Sb4Te3 (R-3m)
functional: r2SCAN
formation energy: -0.09 eV/atom

Al2Se3 (Pna2_1), +0.8% [100] uniaxial strain
functional: PBEsol
volume: 21.6 Å³/atom
observed: unstrained Al2Se3 (Cc): volume = 24.63 Å³/atom (diffraction)

In2GaSe2S (P3m1)
functional: SevenNet-l3i5+D3(BJ) (machine-learned potential)
bulk modulus: 32 GPa

HfLa2CaO6 (P-6m2)
functional: PBEsol
formation energy: -3.30 eV/atom

Sn5C4O (R-3m)
functional: HSE06
density of states within about 0.2 eV of the Fermi level: 0.169 states/eV per atom

Y2Ir4InGe3 (P-4m2)
functional: PBEsol
formation energy: -0.67 eV/atom

RhC6N6H3 (P-31m), biaxially strained by -2.4% in the (0001) plane
functional: rVV10
energy relative to the unstrained cell: 0.771 meV/atom
mean in-plane stress, positive in tension: -0.399 GPa

lakargiite (ZrCaO3), external pressure of 4 GPa
functional: r2SCAN
volume: 12.7 Å³/atom
observed: ZrCaO3 (Pnma) at ambient pressure: volume = 12.87 Å³/atom (diffraction)

ordered Sr0.5Ca0.5Se2 (P4/nbm), at the lattice parameters of SrCaTe4
functional: HSE06
calculated smallest direct gap: 2.177 eV
median energy of the optical transitions: 5.834 eV

Li3YAs2 (P-3m1)
functional: GW (G0W0@HSE06)
calculated band gap: 0.94 eV

PdIr4Nb5 (P4/mmm), +1% [001] uniaxial strain
functional: PBEsol
calculated band gap: 0.00 eV

MgCd4Sr (P4/mmm)
functional: MACE-MPA-0 (machine-learned potential)
lowest optical phonon at the zone centre (negative if imaginary): 46.02 cm⁻¹